Simulation summary

niobium(V) chloride (space group C2/m, No. 12) | rev-vdW-DF2 (remark: not checked against measurements; has imaginary modes) | harmonic-phonon reaction enthalpy for formation from solid Nb and Cl2 gas (298 K, 1 bar): -1.426 eV per atom
otherwise bare RuAl(110) slab with adsorbed ClSiMe3, undissociated, 1.00 molecules/nm² | r²SCAN+rVV10 (remark: this method missed its lab check; at best metastable, as a reacted form is lower in r2SCAN+rVV10) | adsorption energy, defined as E(adsorbate/surface) − E(surface) − E(free adsorbate): -0.89 eV
gas-phase dissociation Ru(acac)2(CO) → Ru(acac)2 + CO, acac: acetylacetonato | ωB97M-V//ωB97X-D3(BJ) (remark: not checked against measurements; far from the other functionals) | BDE(0 K): 1.54 eV
B in place of one Si atom 0.6 Å below the Si-terminated C54-TiSi2(111) surface, axes a < b < c | r²SCAN+rVV10 on rescaled rev-vdW-DF2 geometries (remark: the same calculation in rev-vdW-DF2 missed its lab check on pure metals; the clean surface is partly reconstructed) | substitution energy of B for Si (B referenced to gas-phase BH3 minus 3/2 H2, Si to solid Si): -0.19 eV | ΔE_seg (this site minus the equivalent site at 4.4 Å depth): -0.60 eV
Zn7Ru9Sb8 (space group Fm-3m, No. 225) | r²SCAN | cell parameter a: 11.904 Å; vs lab value: a = 11.906 Å (293 K, diffraction)
the reaction MoCl2* + H* → MoCl* + HCl* on Mo(110) | harmonic transition-state theory on r²SCAN+rVV10//rev-vdW-DF2 (remark: the same calculation in rev-vdW-DF2 missed its lab check on barriers; probably too high; only an estimate, as no saddle converged) | log10 of the forward rate constant in s⁻¹ at 200 °C, per site at unit coverages: -19.2 | log10 of the forward rate constant in s⁻¹ at 300 °C, per site at unit coverages: -13.0 | log10 of the forward rate constant in s⁻¹ at 400 °C, per site at unit coverages: -8.6 | log10 of the backward rate constant in site⁻¹ s⁻¹ at 300 °C and unit coverages: 8.7
amorphous In-Ga-Zn oxide (In:Ga:Zn = 5:1:6), In atom (bonded to 6 O at 2.09 to 2.60 Å), defect-free, quenched sample 1 | r²SCAN (remark: such values missed their lab check, which had only other elements; a learned potential made the glass) | quadrupole coupling constant C_Q of ¹¹⁵In: 222 MHz | quadrupolar asymmetry parameter η_Q: 0.71
c-diindium trioxide, pair made of a Zn-for-In substitution and a vacancy on the In sublattice (Zn_In–V_In), charge -1, spin 1/2, on the In site with 6 O at a mean 2.18 Å and the In site with 6 O at a mean 2.19 Å, about C1 symmetry, nucleus: O with 1 Zn at 2.13 Å and 3 In at 2.17 to 2.20 Å, 2.88 Å from the atom with the most spin | HSE06 | ¹⁷O isotropic hyperfine coupling constant: -4.02 MHz | axial component of the ¹⁷O hyperfine tensor, (A∥ − A_iso)/2: -2.54 MHz | local spin population from Voronoi analysis: 0.013 electrons | integrated s spin density inside the atomic PAW sphere: 0.001 electrons | PAW-sphere p spin population of the atom: 0.012 electrons